First-principles data

Calculations on Mn4Ir7Ge6 [Im-3m] with DFT (r2SCAN) (remark: not the ground state) yield a DOS within ~0.4 eV of E_F of 0.417 states/eV per atom, a spin polarization P close to the Fermi level of 24.38 % and a largest local spin magnetic moment μ_spin of 4.261 μB. When Mn4Ir7Ge6 (Im-3m) is measured, the ordered moment is 4.11 μB (for Mn, 10 K, neutron powder diffraction). Calculations on Zr6IrTe2 [P31m] with vdW-DF-cx yield a DOS within ~0.4 eV of E_F of 0.725 states/eV per atom. With hybrid DFT (HSE06), we obtain for the point defect Cd_Ca in CaScS2 [R-3m] (1 in 7) (remark: doubtful: it includes the strain energy of another functional's geometry) a substitutional energy of 3.58 eV. With r²SCAN+SOC, we obtain for the (110) surface plane of HfPd2In [P4/mmm] (9.5 Å film) an E_vac − E_F of 4.25 eV.